Simulation summary

## AlB<sub>2</sub>Fe<sub>2</sub> MAB phase, +3.6% uniaxial deformation along [100]
r²SCAN results
atomic volume: 9.2 Å³/atom
experiment: unstrained AlB2Fe2 (Cmmm): volume 9.28 Å³/atom (diffraction)

## cubic Co<sub>8</sub>Fe<sub>4</sub>Ga<sub>3</sub>Si (No. 221)
PET-OMat-S (machine-learned potential) results
atomic volume: 11.6 Å³/atom

## LaFCl2 (R3m)
HSE06+D3 results
atomic volume: 24.5 Å³/atom

## A15 IrNb<sub>3</sub>, +0.5% uniaxial deformation along [111]
PBEsol results
atomic volume: 16.7 Å³/atom
experiment: unstrained IrNb3 (Pm-3n): volume 16.89 Å³/atom (diffraction)

## ilmenite NiO<sub>3</sub>Ti
r²SCAN results
remark: not the ground state
atomic volume: 10.0 Å³/atom
experiment: volume 10.11 Å³/atom (diffraction)

## trigonal BiF<sub>6</sub>In (No. 143)
r²SCAN results
atomic volume: 16.5 Å³/atom

## AgZrPd2 (P63/mmc)
EAM (force field) results
atomic volume: 18.4 Å³/atom

## monoclinic Cu<sub>4</sub>GeS<sub>8</sub>SiZn<sub>2</sub> (No. 5), +2% uniaxial deformation along [010]
HSE06 results
atomic volume: 18.7 Å³/atom

## trigonal CGd<sub>2</sub>N<sub>2</sub>O<sub>2</sub> (No. 164)
r²SCAN results
atomic volume: 14.5 Å³/atom

## trigonal La<sub>3</sub>Sb<sub>2</sub>Te (No. 164)
LDA results
atomic volume: 32.8 Å³/atom

## Mo3Se4Te2 (P3m1), at 2 GPa
rev-vdW-DF2 results
atomic volume: 21.8 Å³/atom

## W (Im-3m)
PBEsol results
atomic volume: 15.7 Å³/atom
experiment: volume 15.85 Å³/atom (298 K, diffraction)

## monoclinic Ge<sub>4</sub>Se<sub>3</sub>Te (No. 6), +1.6% uniaxial deformation along [010]
r2SCAN+rVV10 results
atomic volume: 24.9 Å³/atom

## trigonal Nb<sub>2</sub>Se<sub>4</sub>Te<sub>2</sub>Zr (No. 164)
vdW-DF2 results
atomic volume: 28.4 Å³/atom

## Mg2Ru3O8 (C2/m)
PBEsol results
atomic volume: 10.7 Å³/atom

## cubic Pb<sub>3</sub>Y (No. 221)
PET-OMAD-S (machine-learned potential) results
atomic volume: 27.8 Å³/atom
experiment: volume 28.05 Å³/atom (diffraction)

## cubic S<sub>2</sub>Ta (No. 205)
HSE06+D3(BJ) results
atomic volume: 17.8 Å³/atom
experiment: S2Ta (Fmm2): volume 35.06 Å³/atom (diffraction)

## tetragonal K<sub>2</sub>O<sub>7</sub>PbTa<sub>2</sub> (No. 139)
LDA results
atomic volume: 13.9 Å³/atom

## CsCa2BiO5 (Immm)
PBEsol results
atomic volume: 16.0 Å³/atom

## chalcopyrite InLiTe<sub>2</sub>
rSCAN results
atomic volume: 33.4 Å³/atom

## tetragonal Au<sub>2</sub>Ge<sub>7</sub>La<sub>4</sub>Ni<sub>6</sub>Si (No. 121), +2% biaxial strain parallel to (001)
r²SCAN results
atomic volume: 18.2 Å³/atom

## AgCuAlInS4 (I-4)
MACE-MPA-0 (machine-learned potential) results
atomic volume: 21.8 Å³/atom

## cubic Ni<sub>2</sub>O<sub>4</sub>Si (No. 227), -1.5% uniaxial deformation along [111]
PBEsol results
atomic volume: 9.2 Å³/atom
experiment: unstrained Ni2O4Si (Fd-3m): volume 9.30 Å³/atom (296 K, diffraction)

## hexagonal Ag<sub>3</sub>Al<sub>2</sub>Sr (No. 191), +1.5% uniaxial deformation along [0001]
MACE-MPA-0 (machine-learned potential) results
atomic volume: 21.5 Å³/atom